monoclinic Co₇CuTa₄ (C2/m) (ε_biax = +1% in the (100) plane, all other strains zero) was studied in LDA, where its calculated Eg equals 0.0 eV.

Within PBEsol, CdGeP2 (R3m) (+1.5% biaxial strain in the (0001) plane) is found to have a volume per atom of 23 A^3/atom. Experimentally, unstrained CdGeP2 (I-42d) has a volume of 22.15 Å³/atom (diffraction).